Compound  Symmetry  System  Theory  Atomic volume [A^3/atom]  experimental value
CoCuTi2  Imm2  -  HSE06  13.7  -
In3Sn2GeSb3  R3  -  HSE06  28.3  -
MgSc2SnO6  R3  at a pressure of 8 GPa  SCAN+rVV10  11.0  -
BaRhAu2  R-3m  -  BEEF-vdW  26.2  -
hexagonal Pt2Si  -  -  r2SCAN  14.6  Pt2Si (I4/mmm): volume = 15.49 Å³/atom (diffraction)
LaCuO2  Pmma  -  HSE06  16.2  LaCuO2 (R-3m): volume = 18.10 Å³/atom (diffraction)
CsNaCdSe2  I-4m2  -  PBEsol+D3  29.3  -
LaAuSi  P63/mmc  -  MACE-MPA-0 (machine-learned potential)  23.5  -
Cd3Sn2Se2Te3  R3m  -  PBEsol  26.5  -
PbB2O3F2  P31m  -  r2SCAN+rVV10  10.2  -
Zr3Pt2  P-3m1  -  HSE06  21.6  -
Y3AlIn2O9  Cc  -  PBEsol  13.0  -